With r²SCAN+D3(BJ), we obtain for C₁₄H₁₆Cu₂N₈S₄ [P1̄] (pressure: 1 GPa) a net spin moment of 0.05 μB per atom. Calculations on MnFe₃B₄ [Cm] with r²SCAN yield a net spin moment of 1.03 μB per atom. With r²SCAN, we obtain for cubic perovskite BaFeO₃ (+1.2% uniaxial strain parallel to [111]) a net spin moment of 0.80 μB per atom. Experimentally, unstrained BaFeO3 (cubic perovskite, Pm-3m) has a saturation moment per atom of 0.7 μB (powder, in a saturating field, magnetisation). With PBEsol, we obtain for TaNbVO6 [Cm] (spins 120° spiral) a net spin moment of 0.00 μB per atom. Calculations on K₂FeSe₂ [Ibam] with r²SCAN yield a net spin moment of 0.80 μB per atom. Calculations on Cr2VNb2N5 [P-1] (C2/m order) with HISS yield a net spin moment of 0.61 μB per atom. With EV93, we obtain for Pd₄FeNi₄ [I4/mmm] a net spin moment of 0.80 μB per atom. Calculations on Sr₂CoPO₆ [Fm3̄m] with PBEsol yield a net spin moment of 0.40 μB per atom. Calculations on Fe₃Si₂ [R3̄m] with AM05 yield a net spin moment of 0.92 μB per atom. With vdW-DF-C09, we obtain for Ca₂IrInO₆ [C2/m] a net spin moment of 0.19 μB per atom. With WC, we obtain for Mn₃Fe₂Co₂ [Fmmm] a net spin moment of 2.28 μB per atom. With mBEEF, we obtain for HfZr₃Co₄Pt₄In₄ [P4̄3m] (↑↑↓↓) a net spin moment of 0.00 μB per atom. Calculations on Co₃NiCu₂ [P4mm] (biaxially strained by -0.5% in the (001) plane) with PBEsol yield a net spin moment of 0.89 μB per atom. With r²SCAN-L, we obtain for Mn₂CoAl₃ [P4/mmm] (biaxially strained by -1.5% in the (001) plane) a net spin moment of 0.79 μB per atom. With PBEsol, we obtain for wurtzite MnS (remark: not the ground state) a net spin moment of 2.44 μB per atom. With rVV10, we obtain for TiCr₂S₆ [C2/m] (+1.5% uniaxial strain parallel to [010]) a net spin moment of 0.48 μB per atom. With v2-sregTM, we obtain for Fe3Cd [Pm-3n] a net spin moment of 1.93 μB per atom. With r²SCANh, we obtain for Ni2GeO4 [Fd-3m] a net spin moment of 0.57 μB per atom. With r²SCAN, we obtain for MnGa [I4̄m2] (remark: not the ground state) a net spin moment of 0.00 μB per atom. Calculations on SrLaFe₂O₅ [P4/mmm] with HISS yield a net spin moment of 1.00 μB per atom. With PBEsol, we obtain for AlB2-type MnB₂ (remark: not the ground state) a net spin moment of 0.57 μB per atom. Measurements on it find a saturation moment per atom of 0.19 μB (per Mn atom, corrected for Mn3B4 impurity). Calculations on CoPt₂Pd₂ [I4/mmm] (pressure: 10 GPa) with PBEsol yield a net spin moment of 0.58 μB per atom. Calculations on MnPd₅P [P4/mmm] with PBEsol yield a net spin moment of 0.63 μB per atom. In the lab, MnPd5P (P4/mmm) shows a saturation moment per atom of 0.5714 μB (anti-CeCoIn5-type tetragonal, powder, 2 K, isothermal magnetization). Calculations on HfTiVTe6 [P3m1] with HSE06 yield a net spin moment of 0.14 μB per atom. Calculations on CaCoNiGe2 [I-4m2] (-2% biaxial strain in the (001) plane) with LDA yield a net spin moment of 0.00 μB per atom. Calculations on YCr4Cu3O12 [Im-3] with rMS-RPBEl (remark: doubtful) yield a net spin moment of 0.30 μB per atom. Calculations on hexagonal Gd2O3 [P-3m1] (+1.8% shear strain between [11-20] and [1-100]) with PBEsol yield a net spin moment of 2.80 μB per atom. With MGGAC, we obtain for HfTaRu₂O₈ [C2/m] a net spin moment of 0.25 μB per atom. With r²SCAN, we obtain for YMnCuAs2 [I-4m2] (remark: not the ground state; doubtful: it relaxed to a cell whose proportions differ from the given one's by over 8%) a net spin moment of 0.86 μB per atom. Calculations on B19 TiAu (-1.5% uniaxial strain parallel to [010]) with PBEsol+SOC (remark: doubtful: the result may owe much to the strain of another method's geometry) yield a net spin moment of 0.40 μB per atom. With r²SCAN+SOC, we obtain for thortveitite-type Mn₂V₂O₇ a net spin moment of 0.91 μB per atom. With vdW-DF2, we obtain for Ni₅Cu₇ [P3m1] (under biaxial strain of +2.4% in the (0001) plane, other dimensions fixed) a net spin moment of 0.14 μB per atom.